DFT results

δ′-Ti2N (I41/amd), (110) surface, 5.8 Å film
functional: PBEsol
workfunction: 3.34 eV

KNa₄Ba (P6̄m2)
functional: PBE+D3
computed energy gap: 0.00 eV

BaCd₂CSe (P3m1), Se_Cd⁰ (7-fold site), biaxial ε_∥ = -1%, (0001) plane in the ordered lattice's basis, cell size 30 atoms, μ_i at pure-element values
functional: PBE
E_f: 0.27 eV

Li₅Sn₂ (R3̄m)
functional: PBE
a-axis length: 4.712 Å
cell parameter along the c axis: 19.76 Å
mass density: 3.568 g/cm3
nearest-neighbor distance averaged over all atoms: 2.785 Å
minimum atomic pair distance r_min: 2.769 Å
experiment: a = 4.74, c = 19.85 Å, density 3.56 g/cm³

MgCd₃Zn₄Se₈ (P3m1)
functional: HSE06@PBE
computed energy gap: 1.74 eV

Ga4SbAs3 (P-43m)
functional: PET-MAD-S 1.6 (machine-learned potential)
transverse wave speed c_T in a polycrystalline solid: 2.668 km/s
elastic-constant Debye temperature T_D: 304.0 K

VNiSi(110) surface (F4̄3m), film thickness 9.6 Å
functional: PBE
largest local magnetic moment (spin contribution): 0.212 Bohr magnetons

InGa2Al3N6 (Cm), neutral Al vacancy (site 3 of 3), 36-atom cell
functional: r2SCAN
average outward relaxation of the first-neighbor shell around the defect: 0.236 Å
greatest distance moved by any host atom: 0.272 Å

GeSi₁₁ (P3m1), Si_Ge⁰, 48-atom simulation cell, Si-rich chemical potentials
functional: PBE
remark: doubtful: it includes the strain energy of another functional's geometry
E_f: 0.26 eV

ZB gallium arsenide
functional: PBE
bulk modulus: 61 GPa
experiment: bulk modulus 74.8 GPa

CdIn₂Se₃S (P1)
functional: r2SCAN
directionally averaged hole effective mass (harmonic mean): 0.375 m0
energy relative to the composition-weighted average of CdIn₂Se₄ and CdIn₂S₄ in their I4̄ forms: 1.926 meV atom⁻¹

spinel MnRh₂O₄, V_Rh⁰, 28 atoms per supercell
functional: PBEsol
remark: doubtful
M_tot per cell: 0.015 Bohr magnetons
largest local magnetic moment (spin contribution): 4.014 Bohr magnetons

diamond-cubic Ge (Fd-3m), neutral H interstitial, 32-atom cell
functional: PBE
greatest distance moved by any host atom: 0.441 Å

3R-NbS2 (R3m)
functional: optB88-vdW
average volume per atom: 19.9 Å^3/atom

RuNiSi₂(100) surface (Pmn2₁), film thickness 4.5 Å
functional: r2SCAN+rVV10
remark: doubtful: it includes the strain energy of another functional's geometry
surface energy σ: 2.45 J m-2

Sn₂Ge₂Se₃Te (Pm)
functional: LDA
ΔH_f: -0.25 eV/atom